Within DFT-HSE06, ordered Rb0.5K0.5FeSe2 (C2, monoclinic) is found to have a computed widest gap near the Fermi level of 2.104 eV, a computed gap between filled and empty levels of 2.104 eV and a largest spin moment on one atom of 3.730 μB.

Au3La3Sb4 (I-43d, cubic) was studied in DFT-PBEsol, where its computed widest gap near the Fermi level equals 0.583 eV and its computed gap between filled and empty levels equals 0.583 eV. Experimentally, it has a band gap of 0.15 eV (polycrystal, optical reflectivity).

Within DFT-HSE06, a neutral In-site vacancy (V_In) in ordered In0.2Ga0.6Al0.2P (P1, triclinic) (40-atom host supercell) is found to have a computed widest gap near the Fermi level of 0.845 eV and a computed gap between filled and empty levels of 0.000 eV.

Within DFT-PBEsol, SrNbNO2 (P4mm) is found to have a computed widest gap near the Fermi level of 1.113 eV and a computed gap between filled and empty levels of 1.113 eV. In the lab, SrNbNO2 (alloy, I4/mcm) shows a band gap of 1.9 eV (optical absorption edge).

A neutral Ga-site vacancy (V_Ga) (next to 2 N) in AlGaNP (Cm, monoclinic) (36-atom host supercell) was studied in DFT-HSE06, where its computed widest gap near the Fermi level equals 0.309 eV and its computed gap between filled and empty levels equals 0.000 eV.

A Se-on-O substitution (Se_O) (site 3 of 8) in TaBiO4 (P-1, triclinic) (1 in every 16 substituted) was studied in N12-SX, where its computed widest gap near the Fermi level equals 3.307 eV and its computed gap between filled and empty levels equals 3.307 eV. Measurements on undoped TaBiO4 (P-1) find a band gap of 3.06 eV (powder, UV-vis diffuse reflectance).

CuTlS (P4/nmm, tetragonal) was studied in DFT-HSE06, where its computed widest gap near the Fermi level equals 0.644 eV and its computed gap between filled and empty levels equals 0.644 eV.

A Cd-on-Cu substitution (Cd_Cu) in wurtz-stannite Cu2MgSiSe4 (1 in every 8 substituted) was studied in DFT-HSE06, where its computed widest gap near the Fermi level equals 1.827 eV and its computed gap between filled and empty levels equals 0.000 eV.